formula  space group  theory  volume [Å³ per atom]  expt.
rhombohedral Bi  R-3m  PBE  36.8  volume = 34.99 Å³/atom (4 K, diffraction)